First-principles data

According to DFT-HSE06, Lu2CN2O2 (P-3m1) has a calculated band-gap energy of 5.20 eV.

According to DFT-HSE06, MoNi (Pmma) (+2.25% shear strain between [001] and [100]) has a calculated band-gap energy of 0.00 eV.

According to DFT-HSE06, InAl5As3Sb3 (P3m1) (-0.5% biaxial strain parallel to (11-20)) has a calculated band-gap energy of 1.06 eV.

According to evGW0@r2SCAN, Na3In2GaO6 (P-31m) (+2% axial strain along [0001] at fixed cross-section) has a calculated band-gap energy of 4.08 eV.

At the HSE12 level, D0a TiCu3 shows a calculated band-gap energy of 0.00 eV.

According to DFT-HSE06, TiTa2CN2 (P-3m1) has a calculated band-gap energy of 0.00 eV.

At the HSE06+D3(BJ) level, Bi2Te3 (bismuth telluride) (Pnma) shows a calculated band-gap energy of 0.80 eV. Experiment gives Bi2Te3 (rhombohedral) a band gap of 0.15 eV (approximate).

According to DD-r2SCANH, NaLiHfF6 (P312) has a calculated band-gap energy of 13.81 eV.

At the DFT-HSE06 level, BeO2 (beryllium peroxide) (Pa-3) (+1% biaxial strain parallel to (001)) shows a calculated band-gap energy of 6.47 eV.

At the r2SCAN+rVV10 level, YZnSbS (R-3m) shows a calculated band-gap energy of 0.41 eV.

According to WC, ordered RbCl0.25Br0.75 (Pm-3m) (under uniaxial strain of +2.4% in the [110] direction) has a calculated band-gap energy of 4.28 eV.

According to DFT-HSE06, Au2CdSnS3Se (Cm) has a calculated band-gap energy of 0.99 eV.

At the DFT-HSE06 level, CsNaCdSe2 (I-4m2) (on the lattice of CsNaCdS2) shows a calculated band-gap energy of 2.37 eV.

According to DFT-HSE06, LiYPdSi (F-43m) has a calculated band-gap energy of 0.70 eV.

At the DFT-HSE06 level, Rb2KTlCl4 (P2/m) shows a calculated band-gap energy of 5.09 eV.

According to WC, Lu4SnC2P (P-6m2) has a calculated band-gap energy of 0.00 eV.

According to GW (G0W0@HSE06), BaZnOS (P63mc) has a calculated band-gap energy of 4.20 eV. When BaZnOS (Cmcm) is measured, the band gap is 3.9 eV (powder, diffuse reflectance).

At the revPBE0 level, ordered MgSe0.5Te0.5 (P3m1) (pressure: 3 GPa) shows a calculated band-gap energy of 3.52 eV.

At the DFT-HSE06 level, KAgZn3O4 (Cm) (+1.6% biaxial strain parallel to (010)) shows a calculated band-gap energy of 1.67 eV.

At the MN12-L level, WAl2 (Cmcm) (pressure: 3 GPa) shows a calculated band-gap energy of 0.00 eV.

According to DD-r2SCANH, SnHfO3 (R3m) (-1.5% biaxial strain parallel to (0001)) has a calculated band-gap energy of 4.37 eV.

At the DFT-HSE06 level, Hf7Ir (I4/mmm) shows a calculated band-gap energy of 0.00 eV.

According to DD-RSH-CAM, Cs3TeO4F (P-43m) has a calculated band-gap energy of 8.23 eV.

According to rSCAN, AgCd2AlSe4 (I-42m) has a calculated band-gap energy of 1.26 eV.

According to MS2, PbGe8Si3 (P3m1) has a calculated band-gap energy of 0.00 eV.

According to DFT-HSE06, ordered Ge0.25Si0.75 (P-3m1) has a calculated band-gap energy of 0.97 eV.

According to DFT (LDA), CsNaMg2AsP (Imm2) has a calculated band-gap energy of 0.96 eV.

At the WC level, BaCdAl (I4/mmm) (on the lattice of BaMgAl) shows a calculated band-gap energy of 0.00 eV.

At the DFT-HSE06 level, NaSe (sodium diselenide) (C2/m) shows a calculated band-gap energy of 1.71 eV.

According to rVV10, ZrTiS6 (Pm) (+1.8% shear strain between [010] and [001]) has a calculated band-gap energy of 0.65 eV.

According to optPBE-vdW, LaGeAl (P63/mmc) has a calculated band-gap energy of 0.00 eV. In experiments on LaGeAl (body-centred tetragonal, LaPtSi type, I41md), the band gap is 0 eV (metallic, no gap).

At the MN15 level, KRhSe2 (R-3m) shows a calculated band-gap energy of 3.14 eV.